Computed values

Task: estimate the LDA result for Pb2Sn2SSe3 (P4mm).
Answer: theoretical largest gap near EF 0.356 eV and theoretical electronic gap between occupied and empty levels 0.356 eV

Task: estimate the HSE result for a substitutional barium impurity at the potassium site in KGeTe₃ (P1̄) (1 in 6).
Answer: theoretical largest gap near EF 1.104 eV and theoretical electronic gap between occupied and empty levels 0.000 eV

Task: estimate the HSE03 result for a substitutional calcium impurity at the lutetium site in pyrochlore lutetium stannate (1 in 8).
Answer: theoretical largest gap near EF 4.147 eV and theoretical electronic gap between occupied and empty levels 0.000 eV

Task: estimate the HSE result for a substitutional aluminum impurity at the cadmium site in copper cadmium gallium telluride (CuCd₂GaTe₄) (I4̄2m) (1 in 8).
Answer: theoretical largest gap near EF 1.197 eV and theoretical electronic gap between occupied and empty levels 0.000 eV

Q: What does r2SCAN+rVV10 give for a substitutional copper impurity at the gallium site (3-fold site) in iron trigallide (FeGa₃) (P4₂/mnm) (1 in 24) (remark: doubtful)?
A: The theoretical largest gap near EF is 0.339 eV and the theoretical electronic gap between occupied and empty levels is 0.339 eV.

Q: What does DSH give for a substitutional chlorine impurity at the fluorine site (3-fold site) in LiSr₃Be₃B₃O₉F₄ (R3m) (1 in 8)?
A: The theoretical largest gap near EF is 9.064 eV and the theoretical electronic gap between occupied and empty levels is 9.064 eV.

Q: What does LAK give for a neutral Mo-on-Te antisite (site 5 of 6) in WMo3Se2Te6 (Cm) (24-atom cell)?
A: The theoretical largest gap near EF is 0.379 eV and the theoretical electronic gap between occupied and empty levels is 0.000 eV.

Task: estimate the LDA result for Pb6S2Se3Te (C2/m).
Answer: theoretical largest gap near EF 0.318 eV and theoretical electronic gap between occupied and empty levels 0.318 eV

Task: estimate the GGA-PBEsol result for a neutral sodium-on-indium antisite defect (site 2 of 2) in Na₂In₂GeSe₆ (Cc) (44-atom cell).
Answer: theoretical largest gap near EF 1.123 eV and theoretical electronic gap between occupied and empty levels 0.000 eV
Experimentally, undoped Na2In2GeSe6 (Cc) has an optical gap of 2.47 eV (at an unstated temperature).

Q: What does HSE give for In4AsSb3 (I-42m)?
A: The theoretical largest gap near EF is 0.204 eV and the theoretical electronic gap between occupied and empty levels is 0.204 eV.

Q: What does RS-DDH give for a neutral O interstitial in InTaO4 (Pnc2) (24-atom cell)?
A: The theoretical largest gap near EF is 5.327 eV and the theoretical electronic gap between occupied and empty levels is 5.327 eV.

Q: What does vdW-DF-C09 give for a neutral Cl vacancy in Y3O4Cl (Cmcm) (32-atom cell) (remark: doubtful: the run may have ended in a false, metastable or unconverged electronic or spin state)?
A: The theoretical largest gap near EF is 2.810 eV and the theoretical electronic gap between occupied and empty levels is 0.000 eV.

Q: What does PBEsol+U give for a substitutional iron impurity at the aluminum site in rhombohedral BiAlO₃ (R3c) (1 in 8)?
A: The theoretical largest gap near EF is 2.267 eV and the theoretical electronic gap between occupied and empty levels is 2.267 eV.

Q: What does HSE06+D3(BJ) give for a neutral selenium-site vacancy (site 7 of 10) in zirconium titanium tin selenide (Zr₂TiSn₂Se₁₀) (P3m1) (45-atom cell)?
A: The theoretical largest gap near EF is 0.748 eV and the theoretical electronic gap between occupied and empty levels is 0.748 eV.

Q: What does HSE give for Mg3Zn4Se7 (R3m)?
A: The theoretical largest gap near EF is 2.656 eV and the theoretical electronic gap between occupied and empty levels is 2.656 eV.

Task: estimate the HSE result for ordered In₀.₃₇₅Al₀.₆₂₅P₀.₁₂₅As₀.₈₇₅ (Cm).
Answer: theoretical largest gap near EF 1.415 eV and theoretical electronic gap between occupied and empty levels 1.415 eV

Task: estimate the HSE result for a substitutional arsenic impurity at the oxygen site (site 1 of 4) in zinc orthosilicate-V (Imma) (1 in 16).
Answer: theoretical largest gap near EF 1.411 eV, theoretical electronic gap between occupied and empty levels 1.411 eV, total magnetic moment per cell 1 Bohr magnetons and maximum spin magnetic moment on a single atom 0.383 Bohr magnetons
Measurements on undoped Zn2SiO4 (willemite, R-3) find a band gap of 5.4 eV.

Q: What does GGA-PBEsol give for silver thallium aluminum sulfide (Ag₂TlAlS₄) (I4̄)?
A: The theoretical largest gap near EF is 1.296 eV and the theoretical electronic gap between occupied and empty levels is 0.447 eV.

Q: What does HISS give for ordered In₀.₂₅Ga₀.₇₅P₀.₂₅Sb₀.₇₅ (Amm2)?
A: The theoretical largest gap near EF is 0.970 eV and the theoretical electronic gap between occupied and empty levels is 0.970 eV.

Q: What does r2SCAN+D3(BJ) give for a substitutional cadmium impurity at the gallium site (site 3 of 7) in ordered Ga₀.₈₇₅Al₀.₁₂₅Te₀.₂₅Se₀.₇₅ (P3m1) (1 in 28) (remark: doubtful: the moment doesn't fit the electron count, so bands are partly filled on this k-mesh)?
A: The theoretical largest gap near EF is 0.720 eV and the theoretical electronic gap between occupied and empty levels is 0.000 eV.

Task: estimate the HSE result for a substitutional palladium impurity at the copper site in cubic cuprous nitride (1 in 24).
Answer: theoretical largest gap near EF 0.616 eV and theoretical electronic gap between occupied and empty levels 0.000 eV
In experiments on undoped Cu3N (anti-ReO3, Pm-3m), the optical gap is 1.92 eV (UV-vis absorption).

Task: estimate the HSE result for Li substituting for Ti in 1T-TiS2 (P-3m1) (1 in 9).
Answer: theoretical largest gap near EF 0.658 eV and theoretical electronic gap between occupied and empty levels 0.000 eV
Experiment gives undoped TiS2 (CdI2 type, P-3m1) a band gap of 0.3 eV (single crystal).

Q: What does HSE06+D3(BJ) give for a neutral Se vacancy (next to 3 Bi and 3 Sr) in Sr3Bi2Se6 (R-3m) (33-atom cell)?
A: The theoretical largest gap near EF is 0.958 eV and the theoretical electronic gap between occupied and empty levels is 0.958 eV.

Task: estimate the LDA+U result for a substitutional zinc impurity at the magnesium site (site 1 of 2) in clinopyroxene magnesium metagermanate (C2/c) (1 in 8).
Answer: theoretical largest gap near EF 2.586 eV and theoretical electronic gap between occupied and empty levels 2.586 eV
Experimentally, undoped MgGeO3 (Pbca) has an optical gap of 5.68 eV (polycrystal, 295 K, diffuse reflectance).

Task: estimate the MGGAC result for a neutral Ir vacancy in IrAsTe (Pmn21) (24-atom cell).
Answer: theoretical largest gap near EF 0.367 eV and theoretical electronic gap between occupied and empty levels 0.000 eV

Task: estimate the HSE result for a neutral selenium-site vacancy (site 4 of 7) in cadmium zinc selenide (CdZn₆Se₇) (R3m) (42-atom cell).
Answer: theoretical largest gap near EF 1.897 eV and theoretical electronic gap between occupied and empty levels 1.897 eV

Q: What does HSE give for cesium potassium bromide (CsK₂Br₃) (Immm)?
A: The theoretical largest gap near EF is 5.397 eV and the theoretical electronic gap between occupied and empty levels is 5.397 eV.

Q: What does HSE give for a substitutional zirconium impurity at the hafnium site in lutetium scandium hafnium oxide (LuScHfO₅) (Cmc2₁) (1 in 4)?
A: The theoretical largest gap near EF is 6.363 eV and the theoretical electronic gap between occupied and empty levels is 6.363 eV.

Task: estimate the DD-RSH-CAM result for BaCo2P2O8 (P-3).
Answer: theoretical largest gap near EF 7.436 eV, theoretical electronic gap between occupied and empty levels 7.436 eV and maximum spin magnetic moment on a single atom 2.723 Bohr magnetons

Q: What does HSE give for Hf substituting for La in MgLa2SnO6 (R-3) (1 in 6)?
A: The theoretical largest gap near EF is 2.433 eV, the theoretical electronic gap between occupied and empty levels is 1.157 eV, the total magnetic moment per cell is 1 Bohr magnetons and the maximum spin magnetic moment on a single atom is 0.351 Bohr magnetons.

Task: estimate the RS-DDH result for lanthanum lutetium scandium oxide (La₄LuScO₉) (Cm).
Answer: theoretical largest gap near EF 5.809 eV and theoretical electronic gap between occupied and empty levels 5.809 eV

Q: What does r2SCAN+D3(BJ)-ATM give for a neutral oxygen-site vacancy (site 8 of 8) in Mg₃Ga₂GeO₈ (Cm) (28-atom cell)?
A: The theoretical largest gap near EF is 1.234 eV and the theoretical electronic gap between occupied and empty levels is 0.973 eV.